CrVP in P-31m was studied in PBEsol, where its average DOS within approximately ±0.4 eV of the Fermi level equals 0.652 states/eV per atom, its modulus of rigidity (Hill average) equals 50.13 GPa, its Young's modulus (Voigt–Reuss–Hill average) equals 132.4 GPa, its elastic constant C11 equals 163.6 GPa, its elastic constant C12 equals 74.62 GPa and its elastic constant C13 equals 109.0 GPa. Within TPSS, ZrK2PoO6 in P4/mmm (P4/mmm configuration, 33% heteroatomic pairs) is found to have an average DOS within approximately ±0.4 eV of the Fermi level of 0.364 states/eV per atom. Within r2SCAN, AgCuTiF8 in P3m1 is found to have an average DOS within approximately ±0.4 eV of the Fermi level of 0.149 states/eV per atom, a spin polarisation in the vicinity of the Fermi level of -60.54 % and a highest spin magnetic moment among all atomic sites of 0.826 Bohr magnetons. Within BEEF-vdW, CaScMn2Ge2 in P-3m1 (spins parallel) is found to have an average DOS within approximately ±0.4 eV of the Fermi level of 0.815 states/eV per atom, a spin polarisation in the vicinity of the Fermi level of -48.28 % and a highest spin magnetic moment among all atomic sites of 3.039 Bohr magnetons. NbSnPt2S8 in P2/m was studied in r2SCAN+rVV10, where its average DOS within approximately ±0.4 eV of the Fermi level equals 0.196 states/eV per atom, its modulus of rigidity (Hill average) equals 29.58 GPa, its Young's modulus (Voigt–Reuss–Hill average) equals 72.56 GPa and its Poisson's ratio νH in the Hill approximation equals 0.227. C6H12AgN2O8 in P-1 was studied in r2SCAN+D3(BJ)-ATM, where its average DOS within approximately ±0.4 eV of the Fermi level equals 0.097 states/eV per atom. Within BEEF-vdW, Ru8Mn4SbAs3 in Pm-3m (ε_[001] = -0.75%, uniaxial) is found to have an average DOS within approximately ±0.4 eV of the Fermi level of 0.606 states/eV per atom, a spin polarisation in the vicinity of the Fermi level of 82.45 %, a highest spin magnetic moment among all atomic sites of 3.495 Bohr magnetons, a strain energy per atom of 0.541 meV atom⁻¹ and a σ_uniaxial (tensile > 0) of -1.582 GPa. NiCo3Si8 in Cmmm (-1.6% biaxial strain in the (001) plane) was studied in r2SCAN, where its average DOS within approximately ±0.4 eV of the Fermi level equals 0.257 states/eV per atom, its strain energy per atom equals 7.218 meV atom⁻¹ and its average in-plane stress (tensile positive) equals -5.915 GPa. Within LDA, CrN in I4/mmm (ε_[100] = -1%, uniaxial) is found to have an average DOS within approximately ±0.4 eV of the Fermi level of 0.825 states/eV per atom and a highest spin magnetic moment among all atomic sites of 1.988 Bohr magnetons. Experiment gives unstrained CrN (orthorhombic antiferromagnetic, Pnma) an ordered moment of 2.36 μB (for Cr, neutron diffraction). Sn3Pd in Cmce was studied in PBEsol, where its average DOS within approximately ±0.4 eV of the Fermi level equals 0.367 states/eV per atom. Within r2SCAN, BiCu6SbSe8 in Amm2 (+2.4% biaxial strain parallel to (001)) (remark: doubtful: the average over energy may be far from the value at the Fermi level itself, and can even change the other way) is found to have an average DOS within approximately ±0.4 eV of the Fermi level of 0.558 states/eV per atom. Within r2SCAN, VO2 in Cmcm (under biaxial strain of +2.25% in the (001) plane, other dimensions fixed) (remark: doubtful: the run may have ended in a false, metastable or unconverged electronic or spin state) is found to have an average DOS within approximately ±0.4 eV of the Fermi level of 0.414 states/eV per atom, a strain energy per atom of 14.81 meV atom⁻¹ and an average in-plane stress (tensile positive) of 7.123 GPa. ReWNb2S8 in Amm2 was studied in r2SCAN, where its average DOS within approximately ±0.4 eV of the Fermi level equals 0.331 states/eV per atom. Within vdW-DF3-opt1, Pt3SnZrSe10 in P3m1 (+0.8% biaxial strain parallel to (0001)) is found to have an average DOS within approximately ±0.4 eV of the Fermi level of 0.212 states/eV per atom. Within PBEsol, Zn6Te5O in I222 is found to have an average DOS within approximately ±0.4 eV of the Fermi level of 0.126 states/eV per atom. Within LDA, FeGaZn3O6 in R3m (in the Zn3InFeO6 lattice) is found to have an average DOS within approximately ±0.4 eV of the Fermi level of 0.250 states/eV per atom, a spin polarisation in the vicinity of the Fermi level of -69.35 % and a highest spin magnetic moment among all atomic sites of 2.333 Bohr magnetons.